With GGA-PBEsol, we obtain for TiSiP in P4/nmm, tetragonal (remark: without LO-TO splitting) a highest Γ-point phonon frequency of 462 cm-1. Calculations on Pb2PdO3 in Immm, orthorhombic with MACE-MPA-0 (machine-learned potential) yield a minimum optical phonon frequency ω_min at the Γ point (imaginary modes negative) of -123.7 cm-1. Calculations on TaRu5Si4 in P4/mmm, tetragonal with MACE-MPA-0 (machine-learned potential) yield a modulus of rigidity (Hill average) of 105.0 GPa, a polycrystalline Young's modulus (Hill) of 280.6 GPa, a C11 of 511.2 GPa, a C12 of 168.3 GPa, a C13 of 186.5 GPa and a C33 of 455.9 GPa. Calculations on Cu3In2Ag in Amm2, orthorhombic with r²SCAN yield a density ρ of 9.203 g/cm^3, a mean NN distance of 2.673 Å, a unit-cell parameter a of 4.601 Å, a b-axis lattice constant of 4.627 Å, a unit cell dimension c of 8.952 Å and an average distance from the Ag site to its 8 nearest neighbors of 2.735 Å. With BLYP, we obtain for LiHf2Cl6 in P-31m, trigonal a volume per atom of 23.1 Å^3/atom. Calculations on CoAg2AuIn2 in P3m1, trigonal with MS-PBEl (remark: doubtful: it includes the strain energy of another functional's geometry) yield a formation energy of -0.01 eV atom⁻¹. With DFT-LDA, we obtain for C10H8N6 in P21, monoclinic (at 1.5 gigapascals) a volume per atom of 8.8 Å^3/atom. In the lab, C10H8N6 (P21) at ambient pressure shows a volume of 9.85 Å³/atom (296 K, diffraction). Calculations on CClP in I4mm, tetragonal (at 1.5 gigapascals) with DFT-LDA yield a theoretical E_g^dir of 2.869 eV. With GGA-PBEsol, we obtain for Mo2WCo3AlGe2 in Pm, monoclinic a formation energy of -0.08 eV atom⁻¹. With HSE06+BSE, we obtain for ZnTiCl6 in R-3, rhombohedral a ground-state direct-exciton binding energy of 0.967 eV and an energy of the first bright exciton of 2.420 eV. Calculations on Sc3CoAl in P63/mmc, hexagonal (using the Sc3CoIn cell parameters) with mBEEF yield a density of states N(E) averaged over approximately E_F ± 0.2 eV of 0.883 states/eV per atom. With GAM, we obtain for NaPrRuH6 in P4/nmm a maximum local spin moment of 2.154 μ_B and an energy difference ΔE with respect to the F-43m ordered configuration of 10.03 meV/atom. With RPA@r2SCAN, we obtain for LiCoO2 in P63/mmc, hexagonal (remark: doubtful: it includes the strain energy of another functional's geometry) a formation energy of -1.62 eV atom⁻¹. In experiments on LiCoO2 (R-3m), the formation enthalpy is -678.1 kJ/mol, or -1.757 eV/atom (powder, 298 K, high-temperature oxide melt drop solution calorimetry). Calculations on YPdGa in P-62m, hexagonal (ε_biax = -2.4% in the (0001) plane, all other strains zero) with GGA-PBEsol (remark: doubtful) yield a density of states N(E) averaged over approximately E_F ± 0.2 eV of 0.661 states/eV per atom. Calculations on Ca2CdO3 in Immm, orthorhombic (using the Ca2MgO3 cell parameters) with MACE-MPA-0 (machine-learned potential) yield a modulus of rigidity (Hill average) of 78.63 GPa, a polycrystalline Young's modulus (Hill) of 203.1 GPa, a Hill-averaged Poisson ratio of 0.291, a polycrystalline longitudinal sound velocity of 7.141 km/s, a speed of sound (shear waves, polycrystal) of 3.874 km/s and a Debye characteristic temperature from elastic data of 551.5 K. With r2SCAN+D3(BJ), we obtain for C5H7N11O6 in P-1, triclinic (at 0.5 gigapascals) a volume per atom of 9.5 Å^3/atom. In the lab, C5H7N11O6 (P-1) at ambient pressure shows a volume of 9.97 Å³/atom (150 K, diffraction).